DFT results

Q: What does DFT (PBEsol) give for Th2Cu (space group I4/mcm)?
A: The mean density of states in a window of roughly ±0.2 eV centred on E_F is 1.113 states/eV per atom, the arithmetic mean of the Voigt and Reuss shear moduli is 33.67 GPa, the VRH-averaged elastic modulus E is 88.90 GPa, the C11 is 132.2 GPa, the C12 is 66.96 GPa and the C13 is 57.57 GPa.

Q: What does DFT (PBEsol) give for InP (space group Immm)?
A: The V/N is 21 A^3/atom.
In experiments on InP (F-43m), the volume is 25.27 Å³/atom (diffraction).

Q: What does SCAN give for GeSn5N8 (space group F-43m) (+3% uniaxial strain along [001], other dimensions held) (remark: doubtful)?
A: The orientationally averaged effective hole mass (harmonic average) is 0.768 mₑ.

Q: What does DFT (PBEsol) give for Pd4SiGe3 (space group Pm)?
A: The V/N is 16 A^3/atom.

Task: estimate the r2SCAN meta-GGA result for an atomically thin sheet of Sb2Se3.
Answer: conduction band minimum below the vacuum level 4.4 eV

Q: What does SevenNet-0 (machine-learned potential) give for CaMgTi2O6 (space group Imm2)?
A: The heat of formation is -3.0 eV/atom.

Q: What does DFT-LDA give for GeSiAs2O (space group Cc) (-3.6% biaxial strain in the (100) plane, other dimensions held)?
A: The CBM effective mass is 0.28 mₑ.

Q: What does SevenNet-l3i5 (machine-learned potential) give for TiTaCoAl5 (space group P4/mmm)?
A: The arithmetic mean of the Voigt and Reuss shear moduli is 26.91 GPa, the VRH-averaged elastic modulus E is 75.30 GPa, the C11 is 156.9 GPa, the C12 is 149.7 GPa, the C13 is 87.29 GPa and the C33 is 168.5 GPa.

Task: estimate the DFT-LDA result for Na2TaNbO6 (space group R-3) (-2% uniaxial strain along [0001]) (remark: doubtful: the result may have an error that comes from the set-up or the analysis).
Answer: CBM effective mass 0.50 mₑ

Task: estimate the DFT (PBE) result for TiZr2O6 (space group Immm) (at 1.5 GPa).
Answer: V/N 11 A^3/atom

Task: estimate the r2SCAN meta-GGA result for SiGa (space group Fm-3m).
Answer: heat of formation 0.4 eV/atom

Q: What does MACE-MPA-0 (machine-learned potential) give for hexagonal WC (at 10 GPa)?
A: The V/N is 10 A^3/atom.
In experiments on WC (P-6m2) at ambient pressure, the volume is 10.32 Å³/atom (diffraction).

Task: estimate the DFT (PBEsol) result for MgCd3Zn4O8 (space group P3m1) (-1% biaxial strain in the (0001) plane).
Answer: orientationally averaged effective hole mass (harmonic average) 0.255 mₑ, E_strained − E_unstrained 1.414 meV per atom and mean biaxial stress (tension positive) -1.548 GPa

Q: What does optB88-vdW give for SnSSe (space group P-3m1)?
A: The V/N is 25 A^3/atom.

Task: estimate the PBEsol+D3(BJ) result for InAlPSb (space group Pmm2) (+1.2% uniaxial strain along [001]).
Answer: V/N 27 A^3/atom

Task: estimate the GFN1-xTB (tight binding) result for ZrSi4C3Ge2 (space group R3m) (at 9 GPa) (remark: doubtful: this method may have relaxed the cell to another structure than the given one).
Answer: V/N 15 A^3/atom